DFT results

[PBE+U] Ga7Cu4Gd3 (C2/m): average volume per atom = 18.0 A^3/atom
[DFT-PBEsol] TiGeSi2O8 (Immm): average volume per atom = 8.9 A^3/atom
[DFT (LDA)] TiWO4 (Cmmm), uniaxial [001] strain of +2.25%: average volume per atom = 10.6 A^3/atom
[PET-OMat-S (machine-learned potential)] WMoIrCoCu4 (Amm2), +1% biaxial strain in the (001) plane: average volume per atom = 13.3 A^3/atom
[DFT (LDA)] VTaS5 (I4mm): average volume per atom = 30.0 A^3/atom
[SCAN] L10 PtFe (P4/mmm): average volume per atom = 13.5 A^3/atom [lab value: volume 13.70 Å³/atom (diffraction)]
[PET-MAD-S 1.6 (machine-learned potential)] Al6NbTa (P-6m2): average volume per atom = 15.7 A^3/atom
[SevenNet-0 (machine-learned potential)] CoMgO2 (P3m1): average volume per atom = 12.3 A^3/atom
[DFT (LDA)] epsilon-ZrH2 (I4/mmm): average volume per atom = 8.8 A^3/atom [lab value: volume 9.09 Å³/atom (diffraction)]
[DFT-PBEsol] SiGe7 (P-43m), +0.8% (111) biaxial strain: average volume per atom = 22.9 A^3/atom
[GFN1-xTB (tight binding)] Al3P2As (P3m1), +2.4% (0001) biaxial strain: average volume per atom = 22.2 A^3/atom
[DFT (LDA)] Bi2Pb2Se5 (P-3m1): average volume per atom = 27.5 A^3/atom
[DFT-r2SCAN] SnV2CGe2 (I-4m2): average volume per atom = 18.0 A^3/atom
[DFT-PBEsol] rock-salt BaSe: average volume per atom = 35.5 A^3/atom [lab value: volume 35.94 Å³/atom (diffraction)]
[DFT-PBE] CdIn2Se4 (I-42m), at 4.5 GPa: average volume per atom = 26.6 A^3/atom
[DFT-r2SCAN] ReMoO6 (P4/mmm): average volume per atom = 13.4 A^3/atom
[DFT-PBEsol] Nb5TaN6 (Pmm2), +0.5% (100) biaxial strain: average volume per atom = 10.7 A^3/atom
[GFN1-xTB (tight binding)] Pt3Ti2Se10 (P-3m1), +2.4% (0001) biaxial strain: average volume per atom = 19.2 A^3/atom
[SevenNet-l3i5+D3(BJ) (machine-learned potential)] cubic HgF2, at 5 GPa: average volume per atom = 14.0 A^3/atom [lab value: HgF2 (Fm-3m) at ambient pressure: volume 14.17 Å³/atom (diffraction)]
[DFT-PBEsol] CuLiO2 (Cmcm): average volume per atom = 10.4 A^3/atom
[MACE-MPA-0 (machine-learned potential)] Sn2CdCuO6 (R3): average volume per atom = 12.6 A^3/atom
[PET-MAD-S 1.6 (machine-learned potential)] Hf3ZrO8 (P-42m), +0.5% uniaxial strain along [001]: average volume per atom = 11.2 A^3/atom
[DFT-PBEsol] TiO2 (Pnma), -1.5% (001) biaxial strain: average volume per atom = 16.4 A^3/atom [lab value: unstrained TiO2 (P42/mnm): volume 10.39 Å³/atom (300 K, diffraction)]
[PBE+D3(BJ)] Al2NAs (P3m1): average volume per atom = 14.0 A^3/atom